Compound; Space group; System; Theory; Result; observed
ordered WGe₀.₅Si₀.₅; P6̄m2; -; PET-MAD-S 1.6 (machine-learned potential); lowest zone-center optical phonon frequency (negative if imaginary) 154.6 cm^-1; -
Zn4TeSe3; P-43m; -; LDA; "hole conductivity effective mass (directional harmonic mean) 0.190 m_0; GH 29.26 GPa; Hill Young's modulus EH 76.69 GPa; max. Γ phonon freq. (computed cell) 214.7 cm^-1; ZnSe–ZnTe mixing energy (F4̄3m endmembers as reference) 19.34 meV per atom; Poisson's ratio (Hill) 0.311"; -
AuLaGe; P6₃mc; -; LDA; cell volume per atom 22.5 Å³/atom; volume 23.45 Å³/atom (diffraction)
AlCuHf₂; I4/mmm; in the Ti₂CuAl lattice; PBEsol; "average DOS within approximately ±0.2 eV of the Fermi level 0.736 states/eV per atom; mean Fermi velocity ⟨vF⟩ 4.859 10⁵ m/s; Drude ħω_p (rms average over x, y and z) 6.166 eV; intraband plasma frequency ωp (E ∥ ab) 6.879 eV; free-carrier plasma energy in the c direction 4.406 eV; orientation-averaged ρλ product 7.604 10⁻¹⁶ Ω m²"; -
RhAl (rhodium aluminide); P3m1; -; PBEsol; "average DOS within approximately ±0.2 eV of the Fermi level 0.693 states/eV per atom; mean Fermi velocity ⟨vF⟩ 4.730 10⁵ m/s; Drude ħω_p (rms average over x, y and z) 5.995 eV; intraband plasma frequency ωp (E ∥ ab) 6.831 eV; free-carrier plasma energy in the c direction 3.807 eV; orientation-averaged ρλ product 7.682 10⁻¹⁶ Ω m²"; -
TiSiC₂; P3m1; [11̄00] axis strained uniaxially by +1%; r2SCAN; average transverse strain -0.310 %; -
NaPCO; R3m; -; PBE0@PBE; calculated Eg^dir 4.919 eV; -
zinc-blende aluminum arsenide; F4̄3m; [111] axis strained uniaxially by -0.5%; PBEsol; cell volume per atom 22.8 Å³/atom; unstrained AlAs (F-43m): volume 22.67 Å³/atom (diffraction)
MgAgAs-type SnAuSc; -; -; HSE06; calculated band gap 0.32 eV; -
Ba3CdO4; Pm-3m; -; PET-OMAD-S (machine-learned potential); compression modulus 77 GPa; -
γ-CuTi; -; (001) plane strained biaxially by +2%; PBEsol; "a-axis length 3.139 angstrom; c 5.714 angstrom; density 6.570 g/cm^3; mean nearest-neighbour (NN) spacing 2.589 angstrom; shortest center-to-vertex distance in the Ti coordination polyhedron 2.618 angstrom; longest Ti–neighbour distance in the first coordination sphere 3.139 angstrom"; "unstrained CuTi (B11, P4/nmm): a = 3.12, c = 5.92 Å; unstrained CuTi (amorphous): density 6.25 g/cm³"
rock-salt MgSe; Fm-3m; at 6 GPa; HSE06; calculated band gap 2.84 eV; MgSe (zincblende, F-43m) at ambient pressure: band gap 4.0 eV